With LDA, we obtain for low cristobalite (silica) an average volume per atom of 13.7 A^3/atom. When it is measured, the volume is 14.36 Å³/atom (301 K, diffraction). Calculations on Mo1 Nb1 O4 (C2/m) (ε_biax = +2.4% in the (010) plane, all other strains zero) with r2SCAN yield a density of states N(E) averaged over approximately EF ± 0.4 eV of 0.258 states/eV per atom, a strain energy per atom of 0.041 meV/atom and a mean in-plane normal stress in the tension-positive convention of 3.060 GPa.